Calculated properties

We ran PBEsol on yttrium chromium boride (YCrB4) (space group Pbam) and found that its bulk modulus is 222 GPa.

We ran r²SCAN+rVV10 on scandium molybdenum oxide (Sc2MoO6) (space group P321) and found that its bulk modulus is 170 GPa.

When Co2GaGe (space group Fm-3m) is calculated with r²SCAN, the bulk modulus is 183 GPa.

Experiment gives LaVO4 (P21/c) a bulk modulus of 99 GPa (equation of state). We ran r²SCAN on monoclinic LaVO4 and found that its bulk modulus is 105 GPa.

We ran r²SCAN+rVV10 on mercury beryllium selenide (Hg4BeSe5) (space group I-4) and found that its bulk modulus is 58 GPa.

We ran r²SCAN on copper beryllium tin sulfide (Cu2BeSnS4) (space group I-42m) and found that its bulk modulus is 82 GPa.

We ran r²SCAN+rVV10 on calcium lanthanum antimonide (CaLa2Sb2) (space group I4/mmm) and found that its bulk modulus is 52 GPa.

We ran r²SCAN on intermetallic ScHf2Sn (space group Cmcm) and found that its bulk modulus is 102 GPa.

We ran r²SCAN on intermetallic K2Mg5In3 (space group I4/mmm) and found that its bulk modulus is 22 GPa.

We ran r²SCAN+rVV10 on strontium aluminum sulfide (SrAl2S4) (space group R-3m) and found that its bulk modulus is 40 GPa.

We ran r²SCAN on η-Ti4Zn2N and found that its bulk modulus is 156 GPa.

When Ag2HgGeTe2Se2 (space group C2) is calculated with r²SCAN+rVV10, the bulk modulus is 33 GPa.

When intermetallic Y2AgAl3 (space group R-3m) is calculated with r²SCAN, the bulk modulus is 85 GPa.

When Cu2ZnSnTe3Se (space group Cm) is calculated with r²SCAN, the bulk modulus is 54 GPa.

We ran r²SCAN+rVV10 on BaDy2O4 (space group Pnma) and found that its bulk modulus is 131 GPa.

When intermetallic LaPtIn (space group P-62m) is calculated with r²SCAN, the bulk modulus is 94 GPa.